First-principles data

compound; symmetry; case; theory; remark; computed band gap [eV]; observed
WMoCr2C4; R-3m, #166; non-spin-polarized; r2SCAN; -; 0.00; -
CuAl2Sn2P5; P1, #1; -; r2SCAN+rVV10; -; 1.01; -
MgScZrN3; R3m; -; HSE06; -; 2.47; -
Rh2Si3Bi; P-3m1, #164; -; r2SCAN; -; 0.00; -
Ba2OsO3N; Cmcm, #63; -; r2SCAN; -; 0.00; -
KCrVOS2; Imma; -; HSE06; -; 1.19; -
Ba5Ti4Ge(BO3)10; R-3, #148; -; HSE06; -; 4.37; -
ZnAlPO; C2/c, #15; -; r2SCAN+rVV10; -; 1.34; -
Nd2Zr3N3; P2/c, #13; -; r2SCAN; 4f levels left out; 0.00; -
RbK2LiGe3Si; Pnma; -; HSE06; -; 1.91; -
BaCu3Ga5; I4mm; -; r2SCAN; -; 0.00; -
LiAsSe2; Cc, #9; -; r2SCAN+rVV10; -; 0.79; band gap = 1.11 eV (powder)
KMgSb; P4/nmm, #129; -; HSEsol; -; 1.88; -
MgMo2N4; R-3m; -; HSE06; -; 1.67; -
SrMn(CO3)2; P21/c; -; r2SCAN+U; -; 4.45; -
CdBr2Cl3; P-1, #2; start: HSE06; GW (G₀W₀@HSE06); -; 4.44; -